DFT results

Ce-Pd-In compound Ce₂PdIn₈ [No. 123], +3% strain along the [100] axis, no transverse cell relaxation by r2SCAN -> calculated band-gap energy 0.00 eV; vs expt.: unstrained Ce2PdIn8 (P4/mmm): band gap = 0 eV (a metal, no gap)
C₁₆H₈N₂ [No. 2], under an applied pressure of 3 GPa by rVV10 -> conduction-band effective mass 1.57 mₑ
Hf3TiN2 [Amm2], +1% biaxial strain in the (001) plane, other dimensions held by OFR2 -> DOS within ~0.2 eV of E_F 0.449 states/eV per atom
cesium silver copper bromide Cs₂AgCuBr₆ [No. 139], biaxial ε_∥ = +3%, (001) plane by PET-MAD-S 1.6+D3(BJ) (machine-learned potential) -> strain-induced change in total energy 9.023 meV atom⁻¹, direction-averaged in-plane stress σ_ip (positive for tension) 1.369 GPa
In₅AlP₃Sb₃ [No. 156] by optPBE-vdW -> V/N 30.6 Å3/atom
C₉H₅N [No. 2], under an applied pressure of 1.5 GPa by rVV10 -> V/N 9.8 Å3/atom; vs expt.: C9H5N (P-1) at ambient pressure: volume = 11.28 Å³/atom (120 K, diffraction)
rubidium hafnium oxide Rb₄HfO₄ [No. 121] by HSE06 -> density ρ 3.577 g/cc, mean nearest-neighbour distance 2.324 Å, unit-cell parameter a 6.828 Å, cell length c 11.63 Å, avg. 1NN shell distance (O site) 1.953 Å
LaCuTa₂O₇Cl [No. 123] by MS0 -> total magnetic moment per atom 0.00 μB per atom
titanium chromium nitride Ti₄CrN₄ [No. 87], biaxial ε_∥ = +3.6%, (001) plane by PBEsol -> V/N 10.4 Å3/atom
SiO2 [C2/m] by r2SCAN -> mean Si-site bond distance (CN = 6) 1.781 Å
Cu3NO4 [P-3m1] by r²SCAN+D3(BJ) (remark: doubtful) -> E_f -0.12 eV per atom
strontium platinum germanide Sr₂PtGe [No. 160] by optB88-vdW -> DOS within ~0.2 eV of E_F 0.715 states/eV per atom
InRhCo2C [P4/mmm], on the lattice of MgRhCo2C by mBEEF -> DOS within ~0.2 eV of E_F 0.373 states/eV per atom, spin polarization near the Fermi level 13.99 %, largest local spin magnetic moment μ_spin 1.177 μ_B
Fe-Rh-Pd compound FeRh₆Pd [No. 25] by PBEsol (remark: not the ground state) -> density ρ 12.00 g/cc, mean nearest-neighbour distance 2.648 Å, unit-cell parameter a 2.682 Å, b lattice parameter 8.657 Å, cell length c 4.646 Å, mean Rh-site bond distance (CN = 12) 2.673 Å
Ni-Au-Sn compound Ni₂Au₂Sn₃ [No. 38] by PET-OMat-S (machine-learned potential) (remark: without LO-TO splitting) -> highest Γ-point phonon frequency 199 cm-1
Ru-Cu-Al compound Ru₃CuAl₂ [No. 156] by PBEsol -> calculated band-gap energy 0.00 eV
ordered Cd₀.₆₂₅Hg₀.₃₇₅S [No. 156], biaxial ε_∥ = -1.6%, (112̄0) plane by PBEsol -> V/N 24.7 Å3/atom
Nb-Ir-Ni compound NbIr₂Ni [No. 63] by MACE-MPA-0 (machine-learned potential) (remark: without LO-TO splitting) -> highest Γ-point phonon frequency 225 cm-1
SrTaNO₂ [No. 26], uniaxial strain ∥ [010]: -2% by PBEsol -> median optical excitation energy 5.618 eV, strain-induced change in total energy 4.274 meV atom⁻¹, applied uniaxial stress (σ > 0 for tension) -5.071 GPa
B1 InAs, under an applied pressure of 1 GPa by vdW-DF3-opt2 -> elastic modulus C44 16.95 GPa, Voigt-Reuss-Hill Poisson ratio ν_VRH 0.319, polycrystalline longitudinal elastic wave velocity v_l 3.956 km/s, shear sound speed (polycrystalline) 2.040 km/s, elastic Debye temperature θ_D 239.5 K; vs expt.: InAs (F-43m) at ambient pressure: Poisson's ratio = 0.3, longitudinal speed of sound = 4.35 km/s, transverse speed of sound = 2.35 km/s; InAs (sphalerite, F-43m) at ambient pressure: Debye temperature = 249 K (0 K)
indium iridium oxide In₃IrO₆ [No. 148] by PBEsol -> E_f -1.37 eV per atom
C₂₂H₃₂Se₄ [No. 2] by rVV10 -> directionally averaged hole effective mass (harmonic mean) 1.474 mₑ, modulus of rigidity (Hill average) 4.37 GPa, Hill-averaged Young's modulus 11.84 GPa, Voigt-Reuss-Hill Poisson ratio ν_VRH 0.354
Zn₇S₃Se₄ [No. 44], biaxial ε_∥ = -0.5%, (001) plane by MACE-MPA-0+D3(BJ) (machine-learned potential) -> V/N 21.3 Å3/atom
magnesium copper phosphide MgCuP [No. 129] by HSE06 -> V/N 15.1 Å3/atom
wurtzite ZnTe [No. 186], uniaxial strain ∥ [112̄0]: -1% by LDA -> directionally averaged hole effective mass (harmonic mean) 0.232 mₑ, strain-induced change in total energy 0.553 meV atom⁻¹, applied uniaxial stress (σ > 0 for tension) -0.632 GPa; vs expt.: unstrained ZnTe (phase not stated): hole mass = 0.6 m_e (weighted average)
CoGe₂F₆ [No. 2] by rev-vdW-DF2 -> calculated band-gap energy 0.59 eV
Sc₂SbS [No. 166] by r2SCAN -> elastic modulus C13 61.12 GPa, elastic modulus C33 144.4 GPa, elastic modulus C44 70.25 GPa, Voigt-Reuss-Hill Poisson ratio ν_VRH 0.238, polycrystalline longitudinal elastic wave velocity v_l 5.698 km/s, shear sound speed (polycrystalline) 3.343 km/s
CsRbK2Sr4Bi4 [I4mm], +0.8% biaxial strain in the (001) plane by PBEsol -> photon energy at which the absorption coefficient reaches 10 μm⁻¹ 1.684 eV, reflectance (589 nm) 36.62 %, RI at 589 nm 3.732, extinction coefficient k at 589 nm 1.078, RI at 193 nm 0.730, extinction coefficient k at 193 nm 0.974
Fe5Ir [Cmmm], at 5 GPa by PBEsol -> V/N 11.5 Å3/atom
Sr2HfSnO6 [C2/m] by PBEsol -> V/N 13.4 Å3/atom
LiTaO3 [R-3c], +2.25% shear strain between [0001] and [1-100] by LAK -> calculated smallest direct gap 4.064 eV; vs expt.: unstrained LiTaO3 (R3c): smallest direct gap = 4.9 eV (298 K)
HfGeO4 [I41/a], +2.4% biaxial strain in the (110) plane, other dimensions held by r2SCAN -> photon energy at which the absorption coefficient reaches 10 μm⁻¹ 5.072 eV, reflectance (589 nm) 12.70 %, RI at 589 nm 2.107, extinction coefficient k at 589 nm 0.000, RI at 193 nm 2.628, extinction coefficient k at 193 nm 0.475